Calculated properties

HSE06 predicts that Ag2Cu3Pt (P2/m) (at the lattice parameters of NiAg2Cu3) has a density of states within about 0.2 eV of the Fermi energy of 0.224 states/eV per atom.
TASK gives AgAlSnS4 (I-4) (-0.8% biaxial strain in the (001) plane) a calculated E_gap of 2.71 eV.
PBEsol predicts that CSi7 (R3) (remark: doubtful: the cells may differ in a second way, such as a distortion that only some of them made, so their differences needn't come from the stated change; without LO-TO splitting) has a top zone-centre optical mode of 612 cm⁻¹.
PBEsol predicts that Ti3Pd2Zn (P4mm) has an average volume per atom of 15.1 A^3/atom.
r²SCAN predicts that Al2SSi (I-42d) has a minimum optical phonon frequency ω_min at the Γ point (imaginary modes negative) of 128.6 cm⁻¹, a lattice thermal conductivity at room temperature, averaged over x, y and z of 24.42 W/mK, a κ_lat ⊥ c at room temperature of 24.43 W/mK, a c-axis lattice thermal conductivity at room temperature of 24.40 W/mK and an isotropic average of the lattice thermal conductivity tensor at room temperature in the absence of isotopic disorder of 24.60 W/mK.
PBEsol gives F6SrTi (R-3m) (remark: doubtful: two programs disagree under PBEsol) a birefringence (n_e − n_o) of 0.044.
PBEsol predicts that Be2STe3Zn2 (Pm) has a ΔE_f of -0.46 eV/atom.
mBEEF predicts that ZrSi2 (Cmmm) has an average volume per atom of 16.7 A^3/atom. Measurements on ZrSi2 (Cmcm) find a volume of 16.79 Å³/atom (diffraction).
r2SCAN+D3(BJ) predicts that BBaO3 (P1) (external pressure of 3 GPa) has an ε_∞ (isotropic average) of 2.941 and a polarization-averaged long-wavelength refractive index of 1.715.
LDA gives GaPt5 (Cmmm) (remark: doubtful: it includes the strain energy of another functional's geometry) a ΔE_f of -0.27 eV/atom.
r²SCAN gives ZrTiGe (I4/mmm) a cell parameter a of 3.810 Å, a length of lattice vector c of 14.96 Å, a crystal density of 6.476 g/cm^3, an average nearest-neighbour interatomic distance of 2.737 Å and an average distance between Zr and its 5 nearest neighbours of 2.803 Å.
PBEsol gives CN2NbTa5 (P3m1) (remark: without LO-TO splitting) a top zone-centre optical mode of 665 cm⁻¹.